First-principles data

| crystal | space group | case | observed | theory | result |
|---|---|---|---|---|---|
| Hf8Zr7TcO32 | P1 | - | - | HSE06 | calculated energy band gap 3.53 eV |
| PbMgF6 | R-3, #148 | - | volume = 13.88 Å³/atom (diffraction) | r²SCAN | atomic volume 13.7 Å3/atom |
| wolframite-type MgWO4 | P2/c | - | formation enthalpy = -1516 kJ/mol, or -2.619 eV/atom (298 K) | r²SCAN | formation energy from the elements -2.65 eV/atom |
| HfIrGa | Pnma, #62 | - | - | r²SCAN | calculated density 14.39 g cm⁻³; energy above the convex hull of competing phases 44 meV/atom; E_coh 6.32 eV/atom; total density of states (TDOS) at EF 0.46 per eV per atom |
| Sr2NiSi | Cmcm | - | - | r²SCAN | atomic volume 24.6 Å3/atom |
| Ti3GaC2 MAX phase | - | (0001) face | - | r²SCAN | γ_surf 2.24 J m⁻² |
| GaAl3O6 | P-1, #2 | - | - | r²SCAN | calculated density 4.27 g cm⁻³; energy above the convex hull of competing phases 12 meV/atom; E_coh 6.06 eV/atom |
| Nd2HgO4 | C2/m, #12 | - | - | r²SCAN | atomic volume 16.7 Å3/atom |